| crystal | symmetry | case | measured | theory | remark | result |
|---|---|---|---|---|---|---|
| CuFeSr2O4 | C2/m | at 3 GPa | - | PBEsol | - | maximum local spin moment 2.360 μB |
| ZnCdMgSe3 | P6_3mc | at 3 GPa | - | PBEsol+U | - | hole effective mass (harmonic mean over directions) 0.359 m₀ |
| Fe5Cr3 | Cmmm | +2% biaxial (001) strain at constant perpendicular cell length | - | r2SCAN | doubtful | theoretical Eg 0.00 eV |
| Sb2O3 | P2_1/m | at 8 GPa | Sb2O3 (Fd-3m) at ambient pressure: optical gap = 4.0 eV (roughly, for indirect transitions, at an unstated temperature, by optical measurements) | HSE06+D3(BJ) | - | theoretical Eg 3.01 eV |
| monoclinic Sc2O3 | - | - | - | r2SCAN | - | electron effective mass 1.83 m₀ |
| ZnCdLa2P2O2 | P-4m2 | - | - | MACE-MPA-0 (machine-learned potential) | without LO-TO splitting | maximum zone-center phonon frequency (no LO-TO splitting) 445 cm⁻¹ |
| Cs2RhI5 | P4/mmm | - | - | SevenNet-0 (machine-learned potential) | - | lowest zone-centre optic mode frequency (negative when imaginary) -67.86 cm⁻¹ |
| PbCuSc | P-62m | biaxial ε∥ = -0.8%, (10-10) plane | - | r2SCAN | - | theoretical Eg 0.00 eV |
| Mn3Y5Sb8 | R-3m | - | - | HSE06 | - | magnetization M 0.76 μB per atom |
| Ni5Ge | C2/m | -1% biaxial strain in the (100) plane | - | PBEsol | - | magnetization M 0.08 μB per atom |
| Li2MnCl4 | I-4 | spins up-up-down | - | BEEF-vdW | - | magnetization M 0.24 μB per atom |
| Pt3NbS8 | P-3m1 | biaxial ε∥ = +2.4%, (0001) plane | - | GFN1-xTB (tight binding) | doubtful: it relaxed to a cell whose proportions differ from the given one's by over 8% | volume per atom 16.7 Å³/atom |
| IrRbS2 | P-3m1 | - | - | HSE06 | - | theoretical lowest direct band-gap energy E_dir 2.538 eV; G_Hill 43.55 GPa; polycrystalline Young's modulus (Hill) 110.2 GPa; elastic stiffness c11 168.1 GPa; elastic stiffness c12 54.57 GPa; elastic stiffness c13 37.23 GPa |
| TeO2 | Ima2 | +1.5% shear deformation between [001] and [100] | - | r2SCAN | - | average distance from each atom to its closest neighbor 1.882 Å; minimum distance from O to its nearest neighbors 1.857 Å; distance from oxygen to the furthest atom in its first coordination sphere 2.119 Å |
| AlTaTi | P6_3/mmc | - | - | r2SCAN | - | cell parameter a 4.586 Å; length of lattice vector c 5.461 Å; D_calc 8.542 g/cm3; average distance from each atom to its closest neighbor 2.675 Å |
| CrPd12Zn3 | P4/mmm | - | - | PBEsol | - | volume per atom 14.2 Å³/atom |